DFT results

Task: estimate the DFT-r2SCAN result for tetragonal Mo2Ta2W (space group I4mm).
Answer: V/N 16 Å³/atom

Task: estimate the MACE-MPA-0 (machine-learned potential) result for Mg4Bi2O (space group I4/mmm).
Answer: V/N 20 Å³/atom

Task: estimate the PET-OMAD-S+D3(BJ) (machine-learned potential) result for CsKCa2As2 (space group P4mm).
Answer: V/N 32 Å³/atom

Task: estimate the PET-MAD-S 1.6+D3(BJ) (machine-learned potential) result for cubic Ba2O6SeZn (space group Fm-3m) ((001)-plane biaxial strain: -1.2%).
Answer: V/N 12 Å³/atom

In experiments on SZn (F-43m), the volume is 19.84 Å³/atom (diffraction).
Task: estimate the LDA+U result for zinc-blende SZn (space group F-43m).
Answer: V/N 18 Å³/atom

Q: What does r2SCAN+SOC give for tetragonal AgCaLaMg (space group P4mm)?
A: The V/N is 29 Å³/atom.

Task: estimate the PET-MAD-S 1.6 (machine-learned potential) result for Hf2Al (space group P63/mmc).
Answer: V/N 20 Å³/atom

Task: estimate the DFT-r2SCAN result for cubic C4Hf3Ti (space group Pm-3m).
Answer: V/N 12 Å³/atom

Task: estimate the DFT-HSE06 result for orthorhombic BaLaNaS3 (space group Cmcm).
Answer: V/N 27 Å³/atom

Task: estimate the PET-MAD-S 1.6+D3(BJ) (machine-learned potential) result for MgAgAs-type GePtTi (+2% uniaxial strain parallel to [111]).
Answer: V/N 17 Å³/atom

Q: What does HISS give for orthorhombic PbSeSnTe (space group Pmm2)?
A: The V/N is 31 Å³/atom.

Q: What does DFT-PBEsol give for rhombohedral Al2B2CaO7 (space group R32) (under 2 GPa)?
A: The V/N is 13 Å³/atom.

Task: estimate the PET-OMAD-S (machine-learned potential) result for monoclinic GaKSe2 (space group C2/c) ((001)-plane biaxial strain: +2.4%).
Answer: V/N 30 Å³/atom

Task: estimate the DFT-r2SCAN result for orthorhombic MoRh (space group Cmmm).
Answer: V/N 14 Å³/atom

Task: estimate the HSE12s+SOC result for hexagonal In3Ti4 (space group P6/mmm).
Answer: V/N 19 Å³/atom

Q: What does PET-OMat-S (machine-learned potential) give for cubic Mn5Sc (space group F-43m) (remark: not the ground state)?
A: The V/N is 13 Å³/atom.

Q: What does mBEEF give for cubic Co3Mn4Ni (space group Im-3m)?
A: The V/N is 12 Å³/atom.

Q: What does DFT-r2SCAN give for Be3ZnSeTe3 (space group R3m)?
A: The V/N is 23 Å³/atom.

Q: What does r2SCAN0 give for Ag2Cu2TiTe4 (space group I-42m) (-1.5% biaxial strain in the (001) plane)?
A: The V/N is 26 Å³/atom.

Q: What does DFT-HSE06 give for orthorhombic Ni5V (space group Cmmm)?
A: The V/N is 11 Å³/atom.

Q: What does SevenNet-0 (machine-learned potential) give for monoclinic AsNb3P5Ta2V (space group Cm)?
A: The V/N is 16 Å³/atom.

Q: What does DFT (LDA) give for trigonal CsF6HfLi (space group P312)?
A: The V/N is 17 Å³/atom.

Task: estimate the HISS result for orthorhombic Al2Ir6Zn3Zr (space group Immm) ((100)-plane biaxial strain: +1.5%).
Answer: V/N 14 Å³/atom

Q: What does DFT-PBEsol give for orthorhombic BiCsLi4RbSb (space group Pmm2) (under 4 GPa)?
A: The V/N is 26 Å³/atom.

Q: What does PET-OMat-S (machine-learned potential) give for monoclinic AlAsGa2InP3 (space group Pm)?
A: The V/N is 23 Å³/atom.

Task: estimate the PET-MAD-S 1.6 (machine-learned potential) result for trigonal MgSeTe2Zn2 (space group P3m1).
Answer: V/N 28 Å³/atom

Task: estimate the DFT-PBEsol result for A15 GaV3.
Answer: V/N 13 Å³/atom

Q: What does HISS give for tetragonal GeSbZr (space group P4/nmm) (+2% uniaxial strain parallel to [001])?
A: The V/N is 21 Å³/atom.

Q: What does DFT-r2SCAN give for NbVW (space group I4mm)?
A: The V/N is 16 Å³/atom.

Q: What does DFT-PBEsol give for rhombohedral Ga2In5P7 (space group R3m)?
A: The V/N is 24 Å³/atom.

Q: What does DFT (LDA) give for monoclinic CuGaSeTe (space group Cc)?
A: The V/N is 23 Å³/atom.

Q: What does DFT-r2SCAN give for CaSn2As (space group P4/mmm)?
A: The V/N is 25 Å³/atom.